C49 HfSi₂ in No. 63 was studied in PBEsol, where its ΔE_f equals -0.66 eV atom⁻¹.
Within the study of adsorption in HSE06+D4 (starting from r2SCAN's structures), AgHfScSe₄(101) surface in No. 74 is found to have a ΔE_ads(CO) at the HSE06-D4 level of -0.74 eV.
anatase HfO₂ (spin polarisation off) was studied in r2SCAN+U, where its ΔE_f equals -3.87 eV atom⁻¹. When HfO2 (phase not stated) is measured, the formation enthalpy is -273.6 kcal/mol (298.15 K, combustion calorimetry).
Within G0W0 with the Bethe-Salpeter equation (from r2SCAN), CsGaS₂-mC16 is found to have a computed electron–hole binding energy counted in the optical gap E_opt of 0.77 eV.
chalcopyrite N₂SiZn was studied in r2SCAN+rVV10, where its average volume per atom equals 10.2 Å³/atom.
Within r²SCAN, Heusler NbNi₂Sn(331) surface (spin polarisation off) is found to have a surface energy of 1.51 J/m2.
Within r²SCAN, a neutral Fe vacancy in Ta2FeCo3Al2 in Pn-3m (Fe-rich) is found to have an E_form of 0.87 eV.
ramsdellite-type O₂Ti was studied in r²SCAN, where its bulk modulus equals 89 GPa. In the lab, it shows a bulk modulus of 309 GPa (quasi-hydrostatic compression in a laser-heated diamond anvil cell).
Within r²SCAN, MgMo₂O₇ in No. 205 is found to have an average volume per atom of 17.8 Å³/atom. As measured, MgMo2O7 (P21/c) has a volume of 15.68 Å³/atom (diffraction).
FrRu2P2 in Amm2 was studied in r²SCAN, where its net magnetic moment μ equals 0.00 μ_B/atom.
Within evGW0 from r2SCAN, Sn3GeO6 in R3 is found to have a minimum vertical QP gap in eigenvalue-only self-consistent GW with fixed W (evGW0) of 4.75 eV.
spinel N₄Sn₃ in No. 227 was studied in PBEsol, where its G equals 99 GPa and its E-modulus equals 249 GPa. Experimentally, N4Sn3 (Fd-3m) has a shear modulus of 64 GPa (γ, spinel, nanoindentation).
PdW2N3 in P-6m2 was studied in r²SCAN, where its computed bandgap equals 0.00 eV.
Ga₄Re₂₅ in No. 217 (face: (1 0 0)) was studied in r²SCAN, where its weighted surface energy γ̄ (Wulff shape) equals 2.73 J/m2, its proportion of the equilibrium particle surface occupied by the dominant facet type equals 51 %, its flatness of the minimum-surface-energy crystal shape equals 1, its elongation of the equilibrium crystal habit equals 1, its sphericity of the Wulff shape equals 0.95 and its formation energy E_f of 5 nm NPs equals 0.360 eV atom⁻¹.
ClGaTe₃Ti in No. 164 was studied in r2SCAN+D4, where its ΔE_f equals -0.80 eV atom⁻¹.
The (001) surface of Mg4Cd3Se2S5 in I-4m2 was studied in r²SCAN, where its ionization energy equals 5.67 eV.
Within r²SCAN, BeCu₇Sc₄(011̄3) surface in No. 164 is found to have a surface energy of 1.62 J/m2.
Within r²SCAN, P₃Ti₂(101̄0) surface in No. 194 is found to have a surface energy of 1.02 J/m2.
InLaO₅Ti in No. 62 was studied in r²SCAN, where its density ρ equals 5.72 g/cm³, its E_compound − E_competing phases equals 104 meV per atom and its atomization energy per atom equals 6.13 eV atom⁻¹.
Within HSEsol, Cu16Be7SnGe8Te32 in P-4 is found to have an average volume per atom of 25.7 Å³/atom.
BiSb₄Sc₅ in No. 194 was studied in r2SCAN+rVV10, where its bulk modulus equals 71 GPa.
A neutral Cu vacancy in CuGaSi2P4 in I-42m was studied in r²SCAN, where its change in net magnetic moment per vacancy equals 0.00 μB.
CoLa₃MgO₈Sr in No. 38 was studied in r2SCAN+U, where its max. atomic moment equals 2.96 μB and its saturation magnetic polarisation J_s equals 0.25 T.
Within r²SCAN, LaNiSi₂(100) surface in No. 63 (spin polarisation off) is found to have a work function φ of 3.77 eV.